First-principles data

HfTiVN3 [P-3m1], 33% unlike-species pairs, P-3m1 ordering by GGA-PBE (remark: doubtful: it includes the strain energy of another functional's geometry) -> E − E(P3m1 ordering) 1.399 meV/atom
Ge2As2Te5 [P-3m1], +1% (0001) biaxial strain by HSE06@PBE (remark: doubtful: the step to a band edge, which was taken from another method's bands, may not hold here) -> calculated lowest direct band-gap energy E_dir 0.570 eV
CoCu3 [Cmmm] by GGA-PBEsol -> longest Cu bond length in the first coordination shell 2.521 angstrom
Ga3PAs2 [P3m1], -0.75% (0001) biaxial strain by GFN1-xTB (tight binding) (remark: without LO-TO splitting) -> highest optical phonon frequency at Γ 313 cm^-1
Nb2MoRu9 [P4/mmm], at a pressure of 6 GPa by GGA-PBE -> mean density of states in a window of roughly ±0.4 eV centred on EF 1.033 states/eV per atom
ScInGa2O6 [R3], -0.75% (0001) biaxial strain by GGA-PBEsol (remark: doubtful) -> directionally averaged hole effective mass (harmonic mean) 1.883 mₑ
CuZnO2 [Cm] by MACE-MPA-0 (machine-learned potential) -> bulk modulus 120 GPa
aluminum oxide [R-3] by GGA-PBE -> ΔHf -2.96 eV/atom; vs measured: Al2O3 (phase not stated): formation enthalpy -1669.8 kJ/mol (298 K)
LuYNi4Si4 [C2/m] by SevenNet-l3i5 (machine-learned potential) -> cell volume per atom 14.8 Å³/atom
CaPbC2O6 [R-3], at the lattice parameters of CaCdC2O6 by GGA-PBEsol (remark: doubtful) -> calculated lowest direct band-gap energy E_dir 4.269 eV
cubic perovskite YPd3B by GGA-PBEsol -> cell volume per atom 15.4 Å³/atom
SC16 gallium(III) arsenide, at a pressure of 6 GPa by GGA-PBE -> cell volume per atom 20.3 Å³/atom; vs measured: GaAs (F-43m) at ambient pressure: volume 22.59 Å³/atom (diffraction)
Ba2SrSn3O9 [P4/mmm] by r²SCAN -> calculated band gap 1.74 eV
ordered BeTe0.25Se1.75 [F-43m] by PBE+D3(BJ) -> ΔHf -0.22 eV/atom
ordered Cd0.5Zn0.5S [P-4m2], at the lattice parameters of CdZnSe2 by PBE+D4+SOC -> CBM effective mass 0.12 mₑ
ordered V5Sn1.5Si1.5 [P-62m], -1.2% (10-10) biaxial strain by GGA-PBEsol -> cell volume per atom 14.5 Å³/atom